Simulation summary

FeAlTeO6 in P-31c by r2SCAN+U => shear modulus 108 GPa, Young's modulus 274 GPa
KCuZrSe3 in Cmcm by DFT-HSE06 => calculated band gap 1.01 eV; vs lab value: band gap = 0.9 eV (powder, diffuse reflectance)
TiV2O7 in Pa-3 by r2SCAN+U => volume 15.8 Å³/atom
SnAsN3 in P21, (11-1) surface by DFT-r2SCAN => surface energy 0.87 J/m2
LaMg4Ag2(301) surface in P42/mnm by DFT-r2SCAN => surface energy 0.96 J/m2
Cu3PS4 in Pmn21 by r2SCAN+D4 => density 4.30 g/cm³, energy above competing phases -71 meV/atom
Cr5S8 in C2/m by DFT-r2SCAN (remark: only rough, in a semimetal) => ratio of the second-greatest to the greatest of the three principal plasma energies 0.90
KPd5As3 in Cmcm by DFT-r2SCAN => formation energy -0.48 eV/atom
Ni7PtGe8 in P-1 by DFT-r2SCAN => bulk modulus 150 GPa
La3FeO6 in Cmc21 by r2SCANh (remark: the magnetic order is undecided) => largest atomic moment 3.72 μB, magnetisation 0.37 T, lead of parallel spins over the best other order 1 meV per magnetic atom
TcCo2In4 in P4/mmm, (102) surface by DFT-r2SCAN => work function 4.21 eV
RuPSe in P21/c by QSGW with the vertex => band gap by QSGW with the vertex 0.54 eV, least direct gap by QSGW with the vertex 1.20 eV
ScZr2Bi in I-4 by DFT-r2SCAN => formation energy -0.39 eV/atom
KPO3 in Pnma by DFT-HSE06 => calculated least direct gap 6.69 eV, density 2.35 g/cm³, energy above competing phases 12 meV/atom; vs lab value: KPO3 (phase not stated): density = 2.393 g/cm³
CaCu4P2 in P42/mnm by phonons alone in PBEsol, at 300 K => mean free path of electrons at 300 K 18.0 nm
PrSmS3 in R-3 by r2SCAN+rVV10 (remark: 4f moments left out) => net magnetic moment 0.00 μB/atom
In2SnSe in I-42d by Boltzmann equation in the hybrid HSE06 => share of the lattice thermal conductivity that is tunnelling between modes at 300 K by the Boltzmann equation in HSE06 3.00 %, mean width of the phonons, as a share of their frequency, at 300 K by the Boltzmann equation in HSE06 2.10 %
Li2Tl2GeTe4 in Fmm2 by HSEsol => volume 28.3 Å³/atom
Ir2InB2 in I4/mmm, (001) surface by DFT-r2SCAN => work function 3.66 eV
GaTiO3 in P-3, temperature: 300 by DFT-HSE06 => lattice thermal conductivity in its best direction at 300 K by the Boltzmann equation in HSE06 14.84 W/(m K), mean lattice thermal conductivity with one isotope of each element at 300 K by the Boltzmann equation in HSE06 13.68 W/(m K), share of the heat-carrying phonons' scattering that is by four-phonon collisions at 300 K by the Boltzmann equation in HSE06 8.8 %, free path beyond which half of the heat is carried at 300 K by the Boltzmann equation in HSE06 194.5 nm, lattice thermal conductivity along a at 300 K by the Boltzmann equation in HSE06 14.84 W/(m K), lattice thermal conductivity along b at 300 K by the Boltzmann equation in HSE06 14.84 W/(m K)
Zr6CN5 in C2/m by DFT-r2SCAN => bulk modulus 255 GPa
ZnIn2Se4 in P-3m1 by r2SCAN+rVV10 => lattice thermal conductivity in its best direction at 300 K by the Boltzmann equation in r2SCAN 4.90 W/(m K)
La4MnOS6 in P63mc, (10-10) surface by DFT-r2SCAN => ionization energy 5.54 eV
CuCdAlTe3 in C2221 by DFT-r2SCAN => volume 29.8 Å³/atom